First-principles data

As measured, Mg0.5Zn0.5O (alloy, P63mc) has a band gap of 4.5 eV (film). HLE16 predicts that orthorhombic ordered Mg0.5Zn0.5O (space group C222, No. 21) has a computed smallest direct gap of 4.035 eV.
M08-HX gives rhombohedral Sr2AgO2Br (space group R-3m, No. 166) a computed smallest direct gap of 6.456 eV.
As measured, BeO (P63mc) has a band gap of 10.59 eV (ground-state structure, not zinc-blende; at Γ). GW (G0W0@HSE06) gives β-BeO a computed smallest direct gap of 10.62 eV.
r²SCAN predicts that rhombohedral LaAlGa2O6 (space group R-3, No. 148) has a computed smallest direct gap of 4.569 eV.
PBEsol predicts that monoclinic Mg2CdHgZn2Te6 (space group P2, No. 3) ((001) in-plane biaxial strain of +1.2%) has a computed smallest direct gap of 0.517 eV.
Measurements on unstrained CdSnP2 (chalcopyrite, I-42d) find a band gap of 1.15 eV. HSE06 predicts that tetragonal CdSnP2 (space group I-42d, No. 122) (same cell size and shape as ZnSnP2) has a computed smallest direct gap of 1.862 eV.
HLE17 gives rhombohedral AlBP2 (space group R3m, No. 160) a computed smallest direct gap of 1.937 eV.
DD-RSH-CAM gives tetragonal Y2VSbO8 (space group I-4m2, No. 119) (same cell size and shape as Y2VAsO8) a computed smallest direct gap of 6.999 eV.
HSE06 predicts that SnGe8Si3 (space group Pmm2) has a computed smallest direct gap of 0.680 eV and a hole mass (harmonic mean over directions) of 0.117 m_e.
HSE06 gives monoclinic Sn2TiS6 (space group C2/m, No. 12) a computed smallest direct gap of 1.236 eV and a hole mass (harmonic mean over directions) of 0.525 m_e.
r2SCAN+D3(BJ) predicts that Sn2PtS4Se2 (space group C2/m) (-0.5% biaxial strain in the (100) plane) has a computed smallest direct gap of 1.353 eV.
revM06 predicts that rhombohedral BaSr2Ga4O9 (space group R32, No. 155) (same cell size and shape as BaSr2In4O9) has a computed smallest direct gap of 4.240 eV.
DD-RSH-CAM predicts that rhombohedral BiAlO3 ((11-20) plane strained biaxially by +2.4%, remaining dimensions unchanged) has a computed smallest direct gap of 5.262 eV.
MS2 gives trigonal LiYS2 (space group P-3m1, No. 164) a computed smallest direct gap of 2.889 eV.
LDA predicts that Mg2Zn2S3Se (space group P3m1) has a computed smallest direct gap of 1.837 eV.
DD-RSH-CAM gives orthorhombic Cd3STe2 (space group Imm2, No. 44) ((001) in-plane biaxial strain of -2%) a computed smallest direct gap of 1.591 eV.
HSE06 predicts that rhombohedral InBPSb (space group R3m, No. 160) (uniaxial ε_[0001] = -1.5%, ε⊥ = 0) has a computed smallest direct gap of 1.247 eV.
HSE06+D3 predicts that rhombohedral CO2 (space group R-3m, No. 166) has a computed smallest direct gap of 9.073 eV.
vdW-DF3-opt1 predicts that rhombohedral Al4C3 (uniaxially strained by +2.4% along [11-20]) has a computed smallest direct gap of 2.007 eV.
HSE06 predicts that CaSb2SnO6 (space group R3) has a computed smallest direct gap of 4.386 eV.
r2SCAN+D3(BJ)-ATM predicts that orthorhombic MgY2O4 (space group Imma, No. 74) has a computed smallest direct gap of 4.245 eV.
HSE06 gives tetragonal ordered Ba0.5Ca0.5AgTeF (space group P4mm, No. 99) (3 GPa) a computed smallest direct gap of 2.377 eV.
PBEsol predicts that rhombohedral ordered In0.4Sc0.2Al0.4N (space group R3m, No. 160) has a computed smallest direct gap of 1.123 eV.
PBEsol predicts that Mg2CdZn3Se6 (space group P3m1) (on the lattice of Mg2CdZn3S6) has a computed smallest direct gap of 1.634 eV.
rVV10 predicts that triclinic AlBrI2 (space group P-1, No. 2) has a computed smallest direct gap of 2.672 eV.
LDA predicts that half-Heusler HfPtGe (uniaxially strained by +2.4% along [001]) has a computed smallest direct gap of 1.334 eV.
r²SCAN gives orthorhombic RbKAlF5 (space group Pmmm, No. 47) (+3% shear deformation between [010] and [100]) a computed smallest direct gap of 7.328 eV.
CAM-B3LYP predicts that trigonal Pb2SnS2Te (space group P-3m1, No. 164) (6 GPa) (remark: doubtful: the run may have ended in a false, metastable or unconverged electronic or spin state) has a computed smallest direct gap of 0.351 eV.
HSE06 predicts that SnSiGe2 (space group P-4m2) (at 1 GPa) has a computed smallest direct gap of 0.806 eV.
HSE12s predicts that monoclinic Mg3Zn3S2Se4 (space group Cm, No. 8) has a computed smallest direct gap of 3.194 eV.
HSE06 predicts that trigonal Ba2H3I (space group P-3m1, No. 164) has a computed smallest direct gap of 3.554 eV.
LDA gives monoclinic Cs2BaSn2Te4 (space group C2/m, No. 12) a computed smallest direct gap of 0.681 eV.